DFT results

1. B2NSb, nanosheet: PBEsol lowest optical phonon at the zone centre (negative if imaginary) 116.2 cm⁻¹
2. Co3Fe2Ga [Cmmm]: PET-OMat-S (machine-learned potential) lowest optical phonon at the zone centre (negative if imaginary) 102.7 cm⁻¹
3. HfSn2Ti3 [P-3m1], P-3m1 atomic arrangement with 57% mixed pairs: PBEsol energy relative to the P-6m2 order -80.33 meV/atom
4. C10H16N2S2 [P-1], pressure: 1 GPa: LDA calculated smallest direct gap 2.451 eV
5. L21 Co2FeIn: PET-OMat-S (machine-learned potential) bulk modulus 157 GPa
6. Al3Hf3PtRh2 [P-62m]: MS-B86bl energy of formation -0.96 eV/atom
7. AlTl8 [I4/mmm]: PBEsol bulk modulus 38 GPa
8. CH3Cl3Sn [Pnma], +2.4% shear strain between [001] and [010]: PBEsol+D3(BJ) mean electron mass 0.79 m_e
9. GaN4Sc2Y [Cm]: PET-OMat-S (machine-learned potential) lowest optical phonon at the zone centre (negative if imaginary) 97.41 cm⁻¹
10. ScInO3 [R-3]: HSE06 calculated smallest direct gap 4.614 eV
11. C12H12N2Te2 [P-1], pressure: 3 GPa: LDA calculated smallest direct gap 1.111 eV
12. monoclinic HfO2 [P2_1/c], sheared by +1.5% between the [010] and [001] axes: HSE06 mean electron mass 1.36 m_e
13. Ag4WO5 [I4/m]: PET-OMAD-S (machine-learned potential) lowest optical phonon at the zone centre (negative if imaginary) -89.18 cm⁻¹
14. SnMoS4, sheet: PBEsol work function 5.85 eV
15. AuHg3Sr4 [Pmm2]: r2SCAN density of states within about 0.2 eV of the Fermi level 0.791 states/eV per atom, shear modulus (Hill average) 10.34 GPa, Young's modulus (Hill average) 28.03 GPa, Poisson's ratio (Hill average) 0.355, longitudinal speed of sound in a polycrystal 2.503 km/s, transverse speed of sound in a polycrystal 1.187 km/s
16. Mo4Pt4Ru4TaW3 [Immm], (001) plane strained biaxially by -1.5%: r2SCAN density of states within about 0.4 eV of the Fermi level 0.604 states/eV per atom, mean in-plane stress, positive in tension -8.069 GPa
17. CdO4U [R-3m], (0001) plane strained biaxially by +3%: r2SCAN lowest optical phonon at the zone centre (negative if imaginary) 89.14 cm⁻¹, mean electronic relative permittivity 6.255, long-wavelength refractive index (mean over directions) 2.501, birefringence (extraordinary less ordinary index) -0.265
18. AlCuMg3PtY3 [P-6]: BEEF-vdW (remark: doubtful) density of states within about 0.2 eV of the Fermi level 0.805 states/eV per atom
19. C3H6N8 [P-1], pressure: 1.5 GPa: LDA (remark: doubtful) hole mass (harmonic mean over directions) 2.992 m_e
20. ClNaO2 [Cmcm]: PBEsol density 2.527 g/cm³, mean distance to the nearest neighbour 1.780 Å, lattice constant a 5.656 Å, lattice constant b 6.369 Å, lattice constant c 6.598 Å, mean distance from the Na site to its 8 nearest neighbours 2.791 Å; vs measured: ClNaO2 (C2/c): density = 2.5 g/cm³
21. CdFePt6 [P4/mmm]: rSCAN net moment 0.59 μB/atom
22. Pd3Rh2 [R-3m], uniaxial ε_[1-100] = +1.6%, ε⊥ = 0: PBEsol density of states within about 0.2 eV of the Fermi level 1.727 states/eV per atom, energy relative to the unstrained cell 3.868 meV/atom, uniaxial stress, positive in tension 5.637 GPa
23. ZrPd2Si3 [I4/mmm]: MACE-MPA-0 (machine-learned potential) volume 16.4 Å³/atom
24. Al4C6V3 [R-3m]: r2SCAN density of states within about 0.4 eV of the Fermi level 0.337 states/eV per atom
25. AlAsB3P3 [Pmm2]: r2SCAN density 3.346 g/cm³, mean distance to the nearest neighbour 2.053 Å, lattice constant a 3.365 Å, lattice constant b 3.380 Å, lattice constant c 9.917 Å, mean distance from the B site to its 4 nearest neighbours 2.024 Å
26. SnPb12Si [R3m]: r2SCAN density of states within about 0.4 eV of the Fermi level 0.269 states/eV per atom
27. MgNSn3 [Pm-3m]: r2SCAN density of states within about 0.2 eV of the Fermi level 0.831 states/eV per atom, elastic constant C11 47.07 GPa, elastic constant C12 71.56 GPa, elastic constant C44 -7.38 GPa
28. V2InO6 [C2/m], +2.25% biaxial strain in the (001) plane: HSE06 calculated band gap 0.00 eV
29. VPt [P4/nmm], on the lattice of VNi: LDA density of states within about 0.2 eV of the Fermi level 0.735 states/eV per atom, mean Fermi velocity 3.611 10⁵ m/s
30. Ge2S3Sn4Te3 [P2/m]: PET-MAD-S 1.6 (machine-learned potential) shear modulus (Hill average) 22.00 GPa, Young's modulus (Hill average) 56.00 GPa, Poisson's ratio (Hill average) 0.273, longitudinal speed of sound in a polycrystal 3.565 km/s, transverse speed of sound in a polycrystal 1.994 km/s, elastic Debye temperature 219.0 K
31. HLa2LiO3 [Immm]: HSE06 calculated band gap 3.17 eV
32. AsCuSe [Pbcn]: r2SCAN+rVV10 volume 21.1 Å³/atom; vs measured: volume = 21.29 Å³/atom (diffraction)